{"formula": "triclinic MnC18N5H16O4", "sg": "P-1", "xc": "rVV10", "volume [Å³ per atom]": 9.5, "experiment": "volume = 9.96 Å³/atom (296 K, diffraction)"}
{"formula": "rhombohedral Zr5In2N3", "sg": "R-3m", "case": "in the Ti5In2N3 lattice", "xc": "GGA-PBEsol", "DOS within ~0.2 eV of EF [states/eV per atom]": 0.336}